Calculated properties

Measurements on GaSe (P-6m2) find a volume of 24.14 Å³/atom (diffraction).
Q: What does r2SCAN+D3(BJ) give for gallium(II) selenide (GaSe) in P63/mmc, hexagonal (initially NiAs-type)?
A: The volume is 20.3 Å³ per atom.

Task: estimate the PBE result for Mo2W2Ta in Fmm2, orthorhombic.
Answer: density of states within about 0.2 eV of the Fermi level 0.463 states/eV per atom

Experiment gives CdSe (P63mc) a longitudinal speed of sound of 3.86 km/s (300 K) and a Debye temperature of 180 K. Experiment gives CdSe (hexagonal, class 6mm, P63mc) a transverse speed of sound of 1.54 km/s (piezoelectrically stiffened shear mode v4D).
Task: estimate the r2SCAN result for cadmium selenide (CdSe) in Fm-3m, cubic.
Answer: longitudinal speed of sound in a polycrystal 4.070 km/s, transverse speed of sound in a polycrystal 2.182 km/s and elastic Debye temperature 254.7 K

Q: What does PBE give for MoTaS4 in P-6m2, hexagonal?
A: The density of states within about 0.2 eV of the Fermi level is 0.385 states/eV per atom.

Q: What does PBE give for SnTa3S6 in P63/mcm, hexagonal (-2% isotropic strain within the (0001) plane)?
A: The strain normal to the (0001) plane is 0.968 %.

In experiments on unstrained BaTiO3 (tetragonal, P4mm), the smallest direct gap is 3.13 eV (single crystal, 298 K, from k^2 extrapolation, optical absorption edge).
Task: estimate the GW (G0W0 from PBE) result for tetragonal BaTiO3 in P4mm (-1% biaxial strain in the (100) plane).
Answer: calculated smallest direct gap 3.757 eV

Task: estimate the PBEsol result for AlGa2ScO6 in Cm, monoclinic.
Answer: calculated band gap 3.11 eV

Q: What does SevenNet-l3i5 (machine-learned potential) give for ordered Hf0.5Ti0.5C in Pmmn, orthorhombic?
A: The shear modulus (Hill average) is 173.3 GPa and the Young's modulus (Hill average) is 419.2 GPa.

Q: What does rev-vdW-DF2 give for Sn2GePb in P3m1, trigonal (-1% uniaxial deformation along [0001])?
A: The density of states within about 0.2 eV of the Fermi level is 0.203 states/eV per atom, the mean Fermi velocity is 3.788 10⁵ m/s and the uniaxial stress, positive in tension is -0.593 GPa.

Task: estimate the PET-OMat-S (machine-learned potential) result for PbCdSSe in Pmm2 (remark: without LO-TO splitting).
Answer: highest zone-center phonon frequency 211 cm⁻¹

Q: What does PBE give for HfZr3O8 in P-4m2 (-1.6% uniaxial strain along [001])?
A: The calculated band gap is 3.98 eV.

Q: What does r2SCAN give for ZrHf2CN2 in P-3m1, trigonal?
A: The lattice constant a is 3.239 Å, the lattice constant c is 7.928 Å, the density is 11.26 g/cm³ and the mean distance to the nearest neighbour is 2.287 Å.

Experimentally, IrSi (Pnma) has a density of 13.1 g/cm³ and a = 5.546 Å (powder, on the paper's own axes).
Task: estimate the PBEsol result for MnP-type iridium monosilicide in Pnma, orthorhombic.
Answer: density 13.03 g/cm³, mean distance to the nearest neighbour 2.411 Å, lattice constant a 5.531 Å, lattice constant b 3.243 Å, lattice constant c 6.262 Å and mean distance from the Ir site to its 10 nearest neighbours 2.649 Å

Task: estimate the PBEsol result for AlInPAs in R3m, rhombohedral (+3% isotropic strain within the (0001) plane).
Answer: energy relative to the unstrained cell 18.25 meV/atom and mean in-plane stress, positive in tension 3.887 GPa

Q: What does PBE+D4 give for ordered Mg0.75Zn0.25O in P3m1, trigonal (+3% biaxial strain in (11-20), no Poisson relaxation)?
A: The calculated band gap is 2.00 eV.

Q: What does MACE-MPA-0 (machine-learned potential) give for Ti2ScAlO6 in P4/mmm?
A: The volume is 11.0 Å³ per atom.

Task: estimate the PBEsol result for ordered CdS0.75Te0.25 in P3m1, trigonal.
Answer: shear modulus (Hill average) 15.25 GPa, Young's modulus (Hill average) 41.84 GPa, elastic constant C11 76.22 GPa, elastic constant C12 46.78 GPa, elastic constant C13 38.92 GPa and elastic constant C33 86.78 GPa

Q: What does HSE06@PBE give for an atomically thin sheet of ordered W0.5Mo0.5Te2 (in-plane strain: +2.4%, biaxial)?
A: The electron affinity is 3.66 eV.

Task: estimate the PBE+D3(BJ) result for Sn2TaS4Se2 in P3m1, trigonal (keeping the VSn2S4Se2 lattice).
Answer: mean distance to the nearest neighbour 2.569 Å and mean distance from the Ta site to its 6 nearest neighbours 2.567 Å

Task: estimate the PBE result for AlAgSi2N4 in I-4, tetragonal.
Answer: hole mass (harmonic mean over directions) 1.051 m_e

Q: What does PBEsol give for NaLaZr2O6 in Imm2 (-1% uniaxial strain along [010])?
A: The volume is 13.3 Å³ per atom.

Task: estimate the PBE result for WGe in P-6m2, hexagonal.
Answer: lowest optical phonon at the zone centre (negative if imaginary) 211.2 cm⁻¹

Task: estimate the r2SCAN result for ordered Ga0.5In0.5Sb in P3m1, trigonal (remark: doubtful).
Answer: density of states within about 0.2 eV of the Fermi level 0.009 states/eV per atom

Task: estimate the MS2 result for bcc tantalum metal.
Answer: density of states within about 0.2 eV of the Fermi level 1.294 states/eV per atom and mean Fermi velocity 6.172 10⁵ m/s